{"formula": "shandite Pb2Ni3S2", "case": "under biaxial strain of +2% in the (0001) plane", "xc": "AM05+U", "volume [Å³/atom]": 16.6, "observed": "unstrained Pb2Ni3S2 (R-3m): volume = 17.51 Å³/atom (diffraction)"}
{"formula": "HfZrSr2O6", "sg": "I4/m", "xc": "PBEsol", "volume [Å³/atom]": 13.6}
{"formula": "ordered WGe0.2Si1.8", "sg": "Fmm2", "xc": "PET-OMat-S (machine-learned potential)", "volume [Å³/atom]": 13.8}
{"formula": "ordered Si2.5Sn0.5C2", "sg": "R3m", "case": "under an applied pressure of 10 GPa", "xc": "PBEsol", "volume [Å³/atom]": 12.6}